Simulation summary

GeBi$_2$S$_2$Te$_2$, nanosheet / PBEsol (remark: doubtful) / ionization potential: 5.27 eV
PbMoO5 (Amm2) / PET-OMAD-S (machine-learned potential) (remark: without LO-TO splitting) / highest phonon wavenumber at q = 0 (without LO–TO splitting): 884 cm-1
LiFe6Ge3Si (R3m), -3.6% uniaxial strain along [0001] / PBE / density of states within about 0.4 eV of the Fermi energy: 0.771 states/eV per atom / spin polarization near the Fermi level: -52.72 % / maximum atom-resolved spin moment: 1.589 Bohr magnetons / uniaxial tensile stress (negative in compression): -8.488 GPa
ordered W$_{0.5}$Mo$_{0.5}$N (Pmc2$_1$, #26), -3% equibiaxial strain in (100) / r2SCAN / lattice constant a: 2.917 Å / b lattice parameter: 4.863 Å / lattice constant c: 5.488 Å / ρ: 13.13 g/cm^3 / nearest-neighbor distance averaged over all atoms: 2.126 Å / minimum first-shell distance around Mo: 2.150 Å
Pt$_2$NiCu$_3$ (P$\bar{3}$m1, #164) / LDA / net magnetic moment μ: 0.13 Bohr magnetons per atom
perovskite thulium cobaltite / PBE+U / formation energy per atom: -2.69 eV per atom
ordered Hg$_{0.125}$Mg$_{0.875}$Te (Pm, #6) / PBEsol / volume per atom: 33.5 Å3/atom
GeSi3O8 (Cmmm) / HSE06@PBE / calculated smallest direct gap: 5.565 eV
Ga3P2As (Cm), Cm order / GFN1-xTB (tight binding) / volume per atom: 22.9 Å3/atom
CsPbCl$_2$Br perovskite (P4/mmm, #123), -3% axial strain along [100] at fixed cross-section / PBE / m$_e$*: 0.22 mₑ
RuCo$_3$NiSi$_{10}$ (Cm, #8), external pressure of 4 GPa / GFN1-xTB (tight binding) / volume per atom: 14.0 Å3/atom
ordered CsAuI$_{1.5}$Cl$_{1.5}$ (Fmm2, #42) / LDA / m$_e$*: 0.39 mₑ
RuCoNiAl$_6$ (P3m1, #156) / PBEsol / volume per atom: 15.3 Å3/atom
Ru$_2$CoNi (R$\bar{3}$m, #166), -2.4% equibiaxial strain in (11$\bar{2}$0) / MACE-MPA-0 (machine-learned potential) / strain energy per atom: 21.72 meV atom⁻¹ / average in-plane stress (tensile positive): -11.96 GPa
VP$_2$O$_7$ (P2$_1$, #4), +1.2% equibiaxial strain in (100) / PBE (remark: doubtful: the gap is so narrow that the bands may be crossed or inverted) / calculated energy band gap: 0.06 eV
cubic perovskite lead hafnate, external pressure of 8 GPa / PBEsol / calculated smallest direct gap: 2.399 eV [measured: PbHfO3 (perovskite, Pbam) at ambient pressure: band gap 3.4 eV (optical measurement)]
Sc$_2$SbFeO$_6$ (Cm, #8) / B3LYP / calculated energy band gap: 2.48 eV
Fe$_5$Co$_4$Pt$_2$Ni$_3$ (P4mm, #99), ε_[001] = -3%, uniaxial / PBE / mean transverse strain ε$_{trans}$: 1.286 %
Y$_3$ReB$_7$ (Cmcm, #63), -2.4% biaxial strain in (001), no Poisson relaxation / PBEsol / strain energy per atom: 19.61 meV atom⁻¹ / average in-plane stress (tensile positive): -11.64 GPa
HfZrN2 (P4mm) / PBEsol / lattice constant a: 3.192 Å / lattice constant c: 13.62 Å / ρ: 10.69 g/cm^3 / nearest-neighbor distance averaged over all atoms: 2.247 Å
Mg2ZnO3 (P-3m1), -1.2% uniaxial strain along [0001] / PBE / static ε$_r$: 14.9
lithium orthotellurate (R$\bar{3}$, #148), +2.4% equibiaxial strain in (0001) / PBE (remark: doubtful) / m$_h$* (harmonic average over directions): 5.834 mₑ / strain energy per atom: 4.440 meV atom⁻¹
SnSSe, sheet / r2SCAN / m$_h$* (harmonic average over directions): 0.508 mₑ
In2GaSb2As (Imm2) / PBEsol (remark: without LO-TO splitting) / highest phonon wavenumber at q = 0 (without LO–TO splitting): 220 cm-1
GeSSe (C2, #5), ordered C2 structure / PBEsol / m$_h$* (harmonic average over directions): 0.515 mₑ / E − E(I212121 ordering): 1.613 meV atom⁻¹
tantalum diarsenide (C2/m, #12) / r2SCAN / ρ: 10.13 g/cm^3 / nearest-neighbor distance averaged over all atoms: 2.603 Å / lattice constant a: 9.370 Å / b lattice parameter: 3.419 Å / lattice constant c: 7.803 Å / interaxial angle β in the conventional cell: 119.8 degrees [measured: density 10.34 g/cm³ (NbAs2 type, X-ray density, X-ray diffraction), a = 9.337, b = 3.385, c = 7.771 Å (monoclinic OsGe2-type, C2/m setting, powder XRD, on the paper's own axes)]
ordered Hf$_{0.5}$Ti$_{0.5}$Ge (P2$_1$/m, #11) / PET-MAD-S 1.6 (machine-learned potential) / G$_{VRH}$: 62.09 GPa / Young's modulus E in the Hill approximation: 158.7 GPa / VRH Poisson's ratio: 0.278 / isotropic aggregate V$_P$: 4.740 km/s / transverse sound velocity v$_t$ of the polycrystalline aggregate: 2.628 km/s / Θ$_D$ (elastic): 337.9 K
AuInCl4 (R-3m) / PBE+D3(BJ) / volume per atom: 24.4 Å3/atom
titanium monophosphide (Fm$\bar{3}$m, #225) / r2SCAN / volume per atom: 15.5 Å3/atom
HfW$_2$Mo$_3$N$_6$ (P$\bar{3}$m1, #164), +1.5% equibiaxial strain in (11$\bar{2}$0) / PET-OMAD-S (machine-learned potential) / volume per atom: 10.3 Å3/atom
As4S3Te3 (Immm), at 2 GPa / LDA / volume per atom: 21.2 Å3/atom
TaVCo4 (F-43m) / MACE-MPA-0 (machine-learned potential) / G$_{VRH}$: 65.33 GPa / Young's modulus E in the Hill approximation: 176.1 GPa / elastic modulus C$_{11}$: 275.7 GPa / elastic modulus C$_{12}$: 150.9 GPa / elastic modulus C$_{44}$: 67.35 GPa